Calculated properties

Ag2NiSn (space group P4/mmm); PBEsol; elastic constant C13: 97.30 GPa; elastic constant C33: 160.8 GPa; elastic constant C44: 37.99 GPa; Drude ħω_p (rms average over x, y and z): 6.547 eV; unscreened plasma energy in the basal plane: 6.844 eV; ħω_p,c: 5.908 eV
PdNiGe (space group P4/nmm); r²SCAN; ρ × λ parallel to the c axis: 31.69 10⁻¹⁶ Ω m²
triclinic ordered AgAl0.5In0.5Se0.5S1.5 (space group P1); PBEsol+D3; computed E_gap: 0.90 eV
Pb7SnSe8 (space group Fm-3m); PBEsol; volume: 28.1 Å³/atom
CaSc2TiO6 (space group R-3); r²SCAN; volume: 13.2 Å³/atom
trigonal ZrNb3S8 (space group P-3m1); r²SCAN; computed E_gap: 0.00 eV
tetragonal CsRbCaBr4 (space group I4mm); PET-MAD-S 1.6 (machine-learned potential); E_f: -2.28 eV per atom
LaBi2O4I (space group P4/mmm); SCAN; volume: 19.5 Å³/atom [expt.: volume = 19.32 Å³/atom (diffraction)]
trigonal ordered CaAuP0.5Sb0.5 (space group P3m1), under 4 GPa; r²SCAN; lowest optical phonon frequency at Γ (imaginary shown as negative): 58.81 cm^-1
tetragonal V7Pt (space group I4/mmm); MACE-MPA-0 (machine-learned potential); elastic constant C44: 58.24 GPa; polycrystalline Poisson's ratio ν (Hill average): 0.366; polycrystalline P-wave velocity: 5.917 km/s; transverse elastic wave velocity in the polycrystal: 2.721 km/s; Θ_D (elastic): 382.8 K
rhombohedral Hf2CS (space group R-3m); HSE06; electronic DOS in a window of about ±0.2 eV centered on the Fermi energy: 0.247 states/eV per atom; average v_F: 4.748 10⁵ m/s
monoclinic Zn3PdAg (space group C2/c); PBEsol; volume: 14.4 Å³/atom
IrPdO2 (space group R-3m); PBEsol+DMFT (remark: doubtful: differences from other cells or methods may come from unequal k-meshes, smearings or other settings); largest screened d-shell local moment in the paramagnetic phase: 0.164 μ_B; largest unscreened (instantaneous) d-shell local moment: 0.779 μ_B; m*/m_band: 1.124
cubic CaCu5 (space group F-43m); PBEsol; intrinsic resistivity at 300 K: 14.9 uOhm cm
tetragonal SrAuGaN (space group P4/nmm); v2-sregTM (remark: doubtful); electronic DOS in a window of about ±0.2 eV centered on the Fermi energy: 0.268 states/eV per atom
orthorhombic Zr2NbIr2 (space group Immm); PBEsol; E_f: -0.57 eV per atom